Simulation summary

Co₃V₂O₉ in P1̄, #2 by DFT-r2SCAN -> average volume per atom 11.6 Å^3/atom
Na₃Pu₂F₁₂ in P1, #1 by DFT-r2SCAN -> density ρ 5.88 g/cc, E_hull (compound itself excluded from the hull) 41 meV per atom, atomization energy per atom 4.61 eV per atom
Ti3Pt4Sb4 in R3m by DFT-r2SCAN (remark: the magnetic order is undecided) -> maximum local magnetic moment 0.74 Bohr magnetons, magnetisation μ0M 0.04 T, modulus of the electron spin polarization P(EF) 56 %, magnetic energy difference ΔE = E_other − EFM (lowest-energy other order) 0.0 meV per magnetic atom
LuMn2Te5 in P4/nmm by DFT-r2SCAN -> maximum local magnetic moment 4.19 Bohr magnetons, magnetisation μ0M 0.00 T, modulus of the electron spin polarization P(EF) 0.0 %, magnetic energy difference ΔE = E_other − EFM (lowest-energy other order) -385 meV per magnetic atom
N₂S₃O₂ in C2/c, #15 by r²SCAN+D4 -> density ρ 2.16 g/cc, E_hull (compound itself excluded from the hull) 313 meV per atom
Co₂Mn₃O₈ in R3m, #160 by r²SCAN+U -> density ρ 4.86 g/cc [experiment: Co2Mn3O8 (orthorhombic, Pmn21): density = 5.13 g/cm³]
Ba₂ZrSnO₆ in P4/mmm, #123 by HSEsol -> calculated smallest valence-to-conduction band separation at the same k-point 4.57 eV, density ρ 6.87 g/cc [experiment: BaZr0.5Sn0.5O3 (alloy, Pm-3m): band gap = 4.2 eV (UV-vis diffuse reflectance at room temperature)]
rocksalt BaS in Fm3̄m, #225 by diffusion Monte Carlo on cohesion (with LDA's fixed nodes, against r²SCAN+rVV10) -> DMC correction to E_coh -0.27 eV per atom
PTeO3F3 in Cc by DD-r²SCANH with spin-orbit coupling -> difference between the lowest direct and fundamental band gaps (E_dir − Eg) in DD-r2SCANH 0.08 eV
PdS₂ in P1̄, #2, NM calculation by HSE06+D3 -> formation energy per atom -0.36 eV per atom [experiment: PdS2 (Pbca): formation enthalpy = -81.2 kJ/mol (298 K)]
ArFe₂F₆ in Fd3̄m, #227 by r²SCAN+rVV10 -> average volume per atom 15.2 Å^3/atom
HfCoGa₅ in P4/mmm, #123 by DFT-r2SCAN -> formation energy per atom -0.34 eV per atom
V₂Tc₃Mn in P3̄m1, #164 by DFT-r2SCAN -> formation energy per atom -0.28 eV per atom
EuAl₂H₈ in I4/m, #87 by DFT-r2SCAN -> average volume per atom 16.0 Å^3/atom
AcFe₅As₃ in P2₁/m, #11 by DFT-r2SCAN -> formation energy per atom -0.32 eV per atom
Co₂FeGa in Pm3̄m, #221 by DFT-PBE -> average volume per atom 11.8 Å^3/atom [experiment: Co2FeGa (Fm-3m): volume = 11.80 Å³/atom (diffraction)]